At the HSE06+D3 level, 1T-titanium(IV) selenide shows a calculated bandgap of 0.00 eV. When it is measured, the band gap is 0.08 eV (1T, normal state (1x1x1), 300 K, ARPES).
At the HSE06+D3 level, orthorhombic tritantalum pentanitride shows a formation energy of -1.14 eV atom⁻¹. As measured, it has a formation enthalpy of -849.8 kJ/mol (powder, high-temperature oxide melt drop solution calorimetry).
At the QSGW level, chalcopyrite zinc tin diarsenide (r2SCAN+rVV10 optimized structure) shows a calculated bandgap of 0.93 eV. In experiments on it, the band gap is 0.7 eV (polycrystal, thermal gap from Arrhenius slope of high-temperature conductivity).
At the B3LYP level, defect chalcopyrite zinc selenogallate shows a calculated bandgap of 2.51 eV. In experiments on it, the band gap is 2.2 eV (defect chalcopyrite, 298 K, approximate).
According to B3LYP, cubic yttrium(III) oxide in Ia-3, cubic (geometry optimized with r2SCAN) has a calculated minimum direct energy gap of 6.11 eV. Experiment gives it a band gap of 5.5 eV.
At the BLYP level, Th3P4-type Nd3Te4 shows a mean atomic volume of 33.5 A^3/atom. Experimentally, it has a volume of 29.95 Å³/atom (diffraction).
According to r2SCAN with its own U and V, erlichmanite (osmium(IV) sulfide) (geometry optimized with r2SCAN) has a calculated bandgap of 1.17 eV. As measured, OsS2 (Pa-3) has an optical gap of 2.0 eV (298 K).
At the DFT-PBE level, Mn5Si3-type pentatitanium trisilicide shows a compression modulus of 140 GPa. Measurements on it find a bulk modulus of 140 GPa (single crystal, Hill average of elastic constants measured by resonance).
At the r2SCAN-L level, CsBiGeS4 in P21/c shows a formation energy of -0.77 eV atom⁻¹.
According to HSE06+D3, tetragonal triuranium silicide has a cell parameter a of 5.894 Å and a c-axis lattice parameter of 8.348 Å. Experiment gives it a = 6.029, c = 8.687 Å (D0c type).
According to DFT-r2SCAN, dithallium tritelluride (Tl2Te3) in Cc, monoclinic has a cell parameter a of 12.103 Å, a cell parameter along the b axis of 6.841 Å, a c-axis lattice parameter of 10.364 Å and an angle between the a and c axes of 121.79 °.
At the vdW-DF2 level, GaKSe4Sn in I222, orthorhombic shows a cell parameter a of 6.732 Å, a cell parameter along the b axis of 8.462 Å and a c-axis lattice parameter of 8.454 Å.
At the revPBE+D3 level, RuGa2 in Fddd shows a formation energy of -0.49 eV atom⁻¹. In the lab, it shows a formation enthalpy of -123 kJ/mol (powder, high-temperature direct synthesis calorimetry).
According to r2SCAN+D4, sodium triborate (NaB3O5) in P21/c, monoclinic has a mean atomic volume of 10.9 A^3/atom. Experiment gives NaB3O5 (P21/c) a volume of 11.12 Å³/atom (diffraction).
According to SCAN, chalcopyrite cadmium tin diarsenide has an aggregate shear modulus of 25.5 GPa, a polycrystalline Young's modulus E of 66.1 GPa, an isotropic transverse contraction ratio of 0.299, an elastic tensor component C11 of 76.6 GPa, an elastic tensor component C12 of 43.6 GPa and an elastic tensor component C13 of 44.1 GPa. As measured, it has a Young's modulus of 75.3 GPa.
According to revPBE+D3, weissbergite (TlSbS2) in P-1 (remark: D3 may have made this false) has a static k value of 52.2. As measured, it has a static permittivity of 11.891 (300 K).
According to revTPSS, lanthanum calcium oxoborate (Ca4LaO(BO3)3) in Cm, monoclinic has an aggregate shear modulus of 39.0 GPa, a polycrystalline Young's modulus E of 103 GPa, an isotropic transverse contraction ratio of 0.321, an elastic tensor component C11 of 150 GPa, an elastic tensor component C12 of 64.0 GPa and an elastic tensor component C13 of 78.6 GPa.
According to r2SCAN0, bcc elemental barium has a Debye temperature of 104 K. In experiments on it, the Debye temperature is 110 K (approximate value).
At the B3LYP level, BaMn2P2 in I4/mmm, tetragonal shows an aggregate shear modulus of 26.0 GPa, a polycrystalline Young's modulus E of 66.1 GPa, an isotropic transverse contraction ratio of 0.271, an elastic tensor component C11 of 116 GPa, an elastic tensor component C12 of 9.5 GPa and an elastic tensor component C13 of 24.6 GPa.
According to DFT-r2SCAN, filled skutterudite P12PrRu4 (remark: 4f moments left out) has a net magnetization of 0.00 Bohr magnetons per atom.
At the r2SCANh level, trichromium silicide (Cr3Si) in Pm-3n, cubic shows an aggregate shear modulus of 77.4 GPa, a polycrystalline Young's modulus E of 185 GPa and an isotropic transverse contraction ratio of 0.194. In the lab, Cr3Si (Pm-3n) shows a shear modulus of 137 GPa, a Young's modulus of 351 GPa and a Poisson's ratio of 0.286.
According to DFT-PBE, B1 rubidium fluoride has an electronic part of the relative permittivity (εel) of 2.06. Experiment gives it an electronic permittivity of 1.93 (293 K).
At the r2SCAN0 level, dipotassium magnesium dicarbonate (K2Mg(CO3)2) in R-3m, rhombohedral shows a cell parameter a of 5.121 Å and a c-axis lattice parameter of 17.179 Å. When it is measured, a = 5.155, c = 17.31 Å (298 K, synchrotron powder XRD).
According to DFT-PBE, rhodochrosite (manganous carbonate) in R-3c, rhombohedral has a formation energy of -1.41 eV atom⁻¹. In experiments on it, the formation enthalpy is -889.3 kJ/mol (rhodochrosite, 298 K).
According to DFT-r2SCAN, monoclinic zirconium oxide has a calculated minimum direct energy gap of 4.20 eV. When it is measured, the smallest direct gap is 5.3 eV (monoclinic, electron energy loss spectroscopy).
According to MS2, calcite-type gallium orthoborate has a cell parameter a of 4.577 Å and a c-axis lattice parameter of 14.220 Å. In experiments on it, a = 4.566, c = 14.176 Å (100 K, diffraction).
According to revPBE, cubic potassium trifluorocobaltate(II) has a calculated minimum direct energy gap of 0.86 eV.
According to B3LYP, rock-salt TiC in Fm-3m has a cell parameter a of 4.343 Å. Experiment gives it a = 4.329 Å (NaCl (B1) type, stoichiometric composition).
According to PET-OMat, harmonic, on a structure that the potential relaxed and DFT didn't, alpha-antimony tritelluride (remark: without LO-TO splitting) has a highest optical phonon frequency at Γ of 168 cm-1. Experimentally, Sb2Te3 (R-3m) has a highest zone-centre phonon of 165.3 cm⁻¹ (rhombohedral layered tetradymite type, single crystal, 300 K, Raman spectroscopy).
At the PBE+D3 level, orthorhombic yttrium monoaluminate (remark: of the electrons alone, at long wavelengths) shows an optical refractive index of 2.03 and a refractive index anisotropy (Δn) of 0.0359. Measurements on YAlO3 (Pnma) find a refractive index of 1.938 (at 589 nm) and a size of the birefringence of 0.017 (single crystal, at 589 nm).
At the PBE0 level, SrZrO3 in Pnma (on the r2SCAN structure) shows a calculated bandgap of 6.08 eV.
At the revPBE+D3 level, sodium trihydrogen selenite (NaH3Se2O6) in P21/c, monoclinic shows a formation energy of -1.01 eV atom⁻¹. In experiments on it, the formation enthalpy is -1316.6 kJ/mol (single crystal, 298.15 K, solution/reaction calorimetry).